{"compound": "rock salt TiN", "system": "(110) surface plane, 10.5 Å film", "method": "PBEsol", "density of states within about 0.2 eV of the Fermi level [states/eV per atom]": 0.458}
{"compound": "tantalum tungsten nitride (TaWN2)", "space_group": "P3m1, No. 156", "system": "(11-20) surface plane, 6.1 Å film", "method": "PBEsol", "electron affinity [eV]": 3.92}
{"compound": "lead germanide (PbGe)", "space_group": "R-3m, No. 166", "method": "LDA", "density of states within about 0.2 eV of the Fermi level [states/eV per atom]": 0.434, "mean Fermi velocity [10⁵ m/s]": 10.45}
{"compound": "Re1 S1 Se1", "system": "nanosheet", "method": "PBEsol", "density of states within about 0.4 eV of the Fermi level [states/eV per atom]": 0.569}
{"compound": "magnesium zinc cadmium oxide (MgZnCdO3)", "space_group": "Cm, No. 8", "method": "r²SCAN+D3(BJ)", "remark": "doubtful", "hole mass (harmonic mean over directions) [m_e]": 0.688}
{"compound": "HfWO4", "space_group": "I-4m2", "method": "vdW-DF-cx", "calculated band gap [eV]": 0.00}
{"compound": "cadmium oxide (CdO)", "space_group": "F-43m, No. 216", "method": "vdW-DF", "volume [Å³ per atom]": 17.8, "lab value": "CdO (Fm-3m): volume 12.95 Å³/atom (diffraction)"}
{"compound": "cobalt nickel silicide (CoNiSi4)", "space_group": "Pmmn, No. 59", "system": "neutral vacancy on the cobalt sublattice, 24-atom cell, from the pure elements", "method": "LDA", "remark": "doubtful: it includes the strain energy of another functional's geometry", "defect formation energy [eV]": 3.06}
{"compound": "W-Re compound W3Re", "space_group": "Immm, No. 71", "system": "(010) surface plane, 8.9 Å film", "method": "PBEsol", "density of states within about 0.2 eV of the Fermi level [states/eV per atom]": 0.960}
{"compound": "strontium platinum arsenide (SrPtAs)", "space_group": "P63/mmc, No. 194", "system": "(11-20) surface plane, 8.6 Å film", "method": "PBE", "work function [eV]": 3.64}
{"compound": "Ce1 O1 P1 Ru1", "space_group": "P4/nmm, No. 129", "system": "(100) surface plane, 6.0 Å film", "method": "PBE", "surface energy [J/m²]": 1.54}
{"compound": "Bi2O2Te", "space_group": "I4/mmm", "system": "(101) surface, 3.8 Å film", "method": "PBE+D4", "surface energy [J/m²]": 0.66}
{"compound": "Ge2 Si3", "space_group": "Imm2, No. 44", "system": "neutral vacancy on the silicon sublattice (site 1 of 6), 30-atom cell", "method": "GFN1-xTB (tight binding)", "calculated gap between filled and empty levels [eV]": 0.000}
{"compound": "indium gallium nitride (InGa2N3)", "space_group": "Cmc21, No. 36", "system": "(100) surface plane, 14.9 Å film", "method": "TPSS", "calculated smallest direct gap [eV]": 1.197}
{"compound": "Sc-Al compound ScAl", "space_group": "R-3m, No. 166", "method": "PET-OMat-S (machine-learned potential)", "volume [Å³ per atom]": 19.3}
{"compound": "YRu2Si2", "space_group": "I4/mmm", "system": "neutral Si vacancy, 25-atom cell", "method": "r2SCAN", "density of states within about 0.4 eV of the Fermi level [states/eV per atom]": 0.619}